When orthorhombic tridymite (silica) (C222_1, no. 20) (+1.6% axial strain in the [100] direction) is calculated with non-SCC DFTB (tight binding), the volume is 14.2 Å3/atom. As measured, unstrained SiO2 (C2221) has a volume of 15.08 Å³/atom (diffraction). When Mg4MnSe2Te3 (Imm2, no. 44) is calculated with r2SCAN (remark: not the ground state), the volume is 30.3 Å3/atom. We ran PET-MAD-S 1.6 (machine-learned potential) on half-Heusler lithium zinc phosphide (at 6 GPa) and found that its volume is 14.4 Å3/atom. In experiments on LiZnP (F-43m) at ambient pressure, the volume is 16.08 Å³/atom (diffraction). We ran HSE06+D3(BJ) on Ti4SnGeAs2Te4 (I-42m) (at 4.5 GPa) and found that its volume is 18.2 Å3/atom. We ran PBEsol on TaNi2Si2 (I4/mmm, no. 139) and found that its volume is 12.6 Å3/atom. When lead dioxide (I4/m, no. 87) is calculated with PBEsol, the volume is 17.8 Å3/atom. When PbO2 (P42/mnm) is measured, the volume is 13.88 Å³/atom (diffraction). We ran r2SCAN on Ba2Ag (Amm2, no. 38) and found that its volume is 47.4 Å3/atom. We ran HSE06 on BeGaAlTe4 (I-4, no. 82) (-0.8% equibiaxial strain in (001)) and found that its volume is 28.6 Å3/atom. When Cu2HgSiSTeSe2 (Cm) is calculated with PET-OMat-S (machine-learned potential), the volume is 23.5 Å3/atom. When AgIn2AsS2 (I-4m2) (at 1 GPa) is calculated with r2SCAN, the volume is 25.5 Å3/atom. We ran PBEsol on Mg2Cd2HgTe5 (Imm2, no. 44) (+1.6% equibiaxial strain in (100)) and found that its volume is 34.5 Å3/atom. When YScAg2S4 (Cmm2, no. 35) is calculated with HSE06, the volume is 20.6 Å3/atom.